First-principles data

[DD-RSH-CAM with spin-orbit coupling] CuCd4O(OH)3Cl4 in P3m1: calculated band gap Eg = 3.57 eV
[r2SCAN+rVV10] Fe2ScSbS5 in No. 1: calculated band gap Eg = 0.41 eV
[r2SCAN+U] PtVO2 in No. 12: calculated band gap Eg = 0.00 eV
[an optimally tuned hybrid] potassium cyanide in No. 12: calculated band gap Eg = 6.04 eV
[HSE06 with spin-orbit coupling] PtSnTe in No. 29: calculated band gap Eg = 0.16 eV
[DD-RSH-CAM] Al2O(P2O7) in No. 44: calculated band gap Eg = 10.76 eV [measured: Al2O(P2O7) (phase not stated): optical gap 8.1 eV]
[r2SCAN+U+rVV10] Bi2CoO5 in No. 1: calculated band gap Eg = 0.83 eV
[HSE] Sr2ZnCoO4 in No. 26: calculated band gap Eg = 3.29 eV
[HSE] Mg3Si4(BF4)6F16 in No. 147: calculated band gap Eg = 10.34 eV
[r²SCAN] TiTaN2 in No. 166: calculated band gap Eg = 0.00 eV
[GW (G0W0 from r2SCAN)] P3NO9 in No. 9: calculated band gap Eg = 5.50 eV
[r2SCAN+rVV10] Ca2RuO5 in P21/c: calculated band gap Eg = 0.14 eV
[r2SCAN+U] LuTiO3 perovskite: calculated band gap Eg = 1.27 eV
[r²SCAN] NiSi3 in No. 193: calculated band gap Eg = 0.00 eV
[GGA-PBEsol] NaSc3Ti5V6N15 in No. 5: calculated band gap Eg = 0.00 eV
[r²SCAN] K8Pb2O7(O2) in No. 1: calculated band gap Eg = 1.53 eV
[HSE06 with spin-orbit coupling] Sr3BiN in No. 194: calculated band gap Eg = 0.68 eV [measured: Sr3BiN (Pm-3m): band gap 0.89 eV (powder, diffuse reflectance)]
[HSE] ZnGaPS in No. 160: calculated band gap Eg = 2.78 eV
[r²SCAN] Sr3YScAs4 in Cm: calculated band gap Eg = 0.00 eV
[r²SCAN] W5AuBi in R3m: calculated band gap Eg = 0.00 eV
[r2SCANh] double perovskite barium zinc tungstate: calculated band gap Eg = 4.31 eV
[r²SCAN] K2NiF4-type distrontium ruthenate: calculated band gap Eg = 0.00 eV
[HSE] BaSrTc2O6 in No. 139: calculated band gap Eg = 2.85 eV
[r²SCAN] In2AlN2 in No. 36: calculated band gap Eg = 0.00 eV